{"compound": "Ge2As2Te5", "space_group": "No. 164", "method": "r2SCAN+D4", "volumetric mass density [g/cc]": 6.28, "ΔE vs. competing phases [meV atom⁻¹]": 35, "experiment": "density = 6.3 g/cm³ (trigonal, X-ray density)"}
{"compound": "GeSi2O6", "space_group": "No. 5", "method": "r2SCAN meta-GGA", "volumetric mass density [g/cc]": 3.22, "ΔE vs. competing phases [meV atom⁻¹]": 34, "E_coh per atom [eV per atom]": 5.92}
{"compound": "FeMnSr2O5", "space_group": "No. 46", "method": "r2SCAN+U", "volumetric mass density [g/cc]": 5.04, "ΔE vs. competing phases [meV atom⁻¹]": -1}
{"compound": "tetragonal perovskite CoBiO3", "method": "r2SCAN meta-GGA", "modulus of rigidity [GPa]": 41, "Young's modulus (Y) [GPa]": 106}
{"compound": "Y2CaTe2S2", "space_group": "No. 166", "method": "DFT (PBE)", "atomic volume [Å3/atom]": 29.4}
{"compound": "VCrAs2", "space_group": "P4/mmm", "method": "r2SCAN meta-GGA", "atomic volume [Å3/atom]": 17.1}
{"compound": "Li2S", "space_group": "Pnma", "method": "r2SCAN meta-GGA", "atomic volume [Å3/atom]": 14.4, "experiment": "Li2S (Fm-3m): volume = 15.62 Å³/atom (diffraction)"}
{"compound": "Tl8Rb2S5", "space_group": "No. 12", "method": "HSE06 hybrid DFT", "calculated E_g^dir [eV]": 1.21}
{"compound": "Al3LaLi", "space_group": "No. 119", "method": "DFT (PBE)", "atomic volume [Å3/atom]": 21.5}
{"compound": "Al8Fe4U", "space_group": "No. 139", "method": "DFT (PBE)", "largest atomic magnetic moment [Bohr magnetons]": 1.95, "volume magnetization μ_0M [T]": 0.20, "abs((N_↑ − N_↓)/(N_↑ + N_↓)) at E_F [%]": 55, "min(E_non-FM) − E_FM [meV per magnetic atom]": -24, "experiment": "ordered moment = 1.08 μB (single crystal, for Fe, 4.2 K, single-crystal neutron diffraction)"}
{"compound": "InTl3BaPo3", "space_group": "No. 42", "method": "r2SCAN+rVV10", "net magnetic moment μ [μ_B/atom]": 0.00}
{"compound": "Ag4BaCs", "space_group": "No. 191", "system": "no spin", "method": "r2SCAN meta-GGA", "bulk modulus [GPa]": 25}
{"compound": "Ni2Te", "space_group": "No. 166", "method": "DFT-LDA", "formation energy from the elements [eV per atom]": -0.15}
{"compound": "Zn2CaP2", "space_group": "No. 164", "method": "a fit to the RPA's screening (on r2SCAN's bands)", "range-separation parameter [Å⁻¹]": 1.28}
{"compound": "BiThLu", "space_group": "No. 139", "method": "r2SCAN+rVV10", "volumetric mass density [g/cc]": 11.68, "E_coh per atom [eV per atom]": 5.07, "DOS(E_F) [per eV per atom]": 0.714}
{"compound": "NbNaN2", "space_group": "No. 194", "method": "a learned potential, on a structure that the potential relaxed and DFT didn't", "volume of the MLFF-optimized structure without DFT optimization [Å3/atom]": 11.83, "MLFF formation energy E_form of the MLFF-optimised structure without DFT re-optimisation [eV per atom]": -0.822, "MLIP energy above competing phases (MLIP-relaxed structure, no DFT relaxation) [meV atom⁻¹]": 11}
{"compound": "AgBI4", "space_group": "No. 82", "method": "r2SCAN meta-GGA", "atomic volume [Å3/atom]": 37.0}
{"compound": "Sn2TlFrPo6", "space_group": "No. 1", "method": "HSE06 hybrid DFT", "calculated bandgap [eV]": 0.80}
{"compound": "Cs2LiFeC6N6", "space_group": "No. 225", "method": "r2SCAN+rVV10", "remark": "the magnetic order is undecided", "largest atomic magnetic moment [Bohr magnetons]": 0.85, "volume magnetization μ_0M [T]": 0.04, "min(E_non-FM) − E_FM [meV per magnetic atom]": 0.0}
{"compound": "MgTlRb2F6", "space_group": "No. 225", "method": "r2SCAN+U", "atomic volume [Å3/atom]": 16.5}
{"compound": "Sc2Ac2SrO7", "space_group": "No. 107", "method": "r2SCAN meta-GGA", "net magnetic moment μ [μ_B/atom]": 0.00}
{"compound": "SnMgBa", "space_group": "No. 129", "method": "r2SCAN meta-GGA", "formation energy from the elements [eV per atom]": -0.70}
{"compound": "HoAuGe", "space_group": "P63mc", "method": "DFT (PBE)", "modulus of rigidity [GPa]": 45.8, "Young's modulus (Y) [GPa]": 118}
{"compound": "Ba2KIO6", "space_group": "No. 225", "method": "G0W0 from r2SCAN (with r2SCAN's spin-orbit coupling added)", "calculated min. direct gap (G0W0, incl. SOC) [eV]": 5.74, "calculated minimum direct gap minus fundamental gap from G0W0 with spin-orbit coupling [eV]": 0.00}